Simulation summary

formula  space group  system  method  remark  volume [Å³ per atom]  expt.
In2SiGeO7  Cm  -  MACE-MPA-0 (machine-learned potential)  -  12.9  -
fluorite-type PtGa2  Fm-3m  -  DFT-PBEsol  -  17.4  volume = 17.21 Å³/atom (diffraction)
forsterite (dimagnesium silicate)  Pnma  +1.6% uniaxial strain along [100]  DFT-PBEsol  -  10.5  unstrained Mg2SiO4 (Pnma): volume = 10.37 Å³/atom (diffraction)
Mn2Ho5B2C5  Cmmm  -  DFT-PBE  -  14.0  -
PdGd  Cmcm  -  PET-OMat-S (machine-learned potential)  -  23.4  volume = 22.41 Å³/atom (diffraction)
ZnPbSSe  P4/mmm  -  DFT-PBEsol  -  22.7  -
AsTe  Fm-3m  +1.6% uniaxial strain along [111]  PBE+D3  -  26.0  -
MgTiO3 (magnesium titanium trioxide)  P4mm  -  DFT (LDA)  -  11.7  MgTiO3 (R-3): volume = 10.25 Å³/atom (diffraction)
Zr4GeSb7  Pm  -0.8% biaxial strain in the (001) plane  DFT-PBEsol  -  22.5  -
Si3C  P3m1  +0.8% biaxial strain in the (0001) plane  DFT (r2SCAN)  -  15.2  -
Al4LuSrGe4  P2/m  +2.4% biaxial strain in the (001) plane  PET-MAD-S 1.6 (machine-learned potential)  -  22.2  -
GeSb2Te4  I-4m2  -  DFT-PBE  -  32.2  -
Nb3Si  I-4  -1.5% biaxial strain in the (001) plane  DFT-PBE  -  16.8  unstrained Nb3Si (Pm-3m): volume = 18.79 Å³/atom (diffraction)
InRbS2  I4/mcm  -  DFT-PBEsol  -  26.6  InRbS2 (C2/c): volume = 29.33 Å³/atom (diffraction)
Bi2Sn2Au3  Cm  at 9 GPa  DFT (LDA)  -  22.0  -
rock-salt PbTe  Fm-3m  -  PET-OMAD-S (machine-learned potential)  -  33.4  volume = 33.73 Å³/atom (diffraction)
ordered PTa0.5Nb0.5O4  I-4m2  -  DFT (LDA)  -  10.4  -
ordered GeS0.75Se0.25  C2/m  -  DFT (r2SCAN)  -  20.2  -
MgScCH  P4/mmm  -  SevenNet-l3i5 (machine-learned potential)  -  11.5  -
ordered Ta0.5Nb0.5C  Cm  -1.5% uniaxial strain along [100]  PET-MAD-S 1.6 (machine-learned potential)  -  11.2  -
CuPt  Cmmm  -  PW91  -  14.2  -
rutile vanadium(IV) oxide  -  -  PET-OMat-S (machine-learned potential)  doubtful: it relaxed to a cell whose proportions differ from the given one's by over 8%  10.3  volume = 9.77 Å³/atom (diffraction)
ordered TiGa0.5Al0.5  P4/mmm  +1.5% uniaxial strain along [110]  DFT-PBE  -  16.1  -
B4N3P  Pmm2  -  PET-OMAD-S (machine-learned potential)  -  7.2  -
AuAgS  Fddd  +1.2% biaxial strain in the (001) plane  PET-OMat-S (machine-learned potential)  -  21.6  -
VGaMg2P4  I-4  +1% biaxial strain in the (100) plane  optB88-vdW  -  22.9  -
MoP  P63/mmc  -1.5% uniaxial strain along [1-100]  DFT-PBE  -  14.4  unstrained MoP (P-6m2): volume = 14.35 Å³/atom (diffraction)
10H-zinc monosulfide  P63mc  -3% uniaxial strain along [11-20]  PET-OMat-S (machine-learned potential)  -  19.9  unstrained ZnS (10-layer polytype, P63mc): volume = 19.76 Å³/atom (diffraction)
SnSi7  R3m  -  DFT (LDA)  -  21.0  -
Mn3Nb3Li4Te2O16  Cm  -  DFT (r2SCAN)  not the ground state  12.3  -
Fe2SrP2  I4/mmm  -  DFT-PBE  -  16.7  -
In2SeS  P-6m2  -  PBE+D3(BJ)  -  27.9  -